First-principles data

GaInMgSiO6 [R3] | mBJ | mh* (harmonic average over directions): 2.173 m₀
Ga3Zn4CuY2 [P-4m2], biaxial ε∥ = +1%, (100) plane | r2SCAN+SOC | density of states N(E) averaged over approximately EF ± 0.2 eV: 0.321 states/eV per atom | energy relative to the unstrained structure: 2.027 meV per atom | average in-plane stress (σxx + σyy)/2 (tensile > 0): 1.786 GPa
RhPt5 [P4/mmm], +3% biaxial strain in the (001) plane | PBEsol+DMFT | maximum long-time d-shell magnetic moment in the paramagnetic phase: 0.262 μ_B | maximum equal-time d-shell moment: 1.306 μ_B | QP mass enhancement: 1.072
Ru4RhNi [P3m1], at 5 GPa | r2SCAN | lattice constant a: 2.669 angstrom | c: 12.56 angstrom | calculated density: 12.13 g/cm³ | nearest-neighbor distance averaged over all atoms: 2.573 angstrom | shortest Rh–X distance (X in the first shell): 2.633 angstrom | maximum first-shell bond length around rhodium: 2.682 angstrom
TiW3C2Ge2 [P3m1] | PET-MAD-S 1.6 (machine-learned potential) | atomic volume: 13.1 Å³ per atom
vacancy-ordered double perovskite cesium hexachloroplatinate, +1.6% uniaxial strain parallel to [110] | PBEsol | calculated minimum direct band gap: 1.956 eV [experiment: unstrained Cs2PtCl6 (Fm-3m): optical gap = 2.16 eV (powder)]
PtBa4 [Pm-3m], biaxial ε∥ = +1.5%, (001) plane | HISS | density of states N(E) averaged over approximately EF ± 0.2 eV: 0.743 states/eV per atom | energy relative to the unstrained structure: 2.250 meV per atom | average in-plane stress (σxx + σyy)/2 (tensile > 0): 0.472 GPa
HgCl2 [Pnma], +3% biaxial strain in the (100) plane | HSE06+D3 | strain perpendicular to the (100) plane: -1.376 %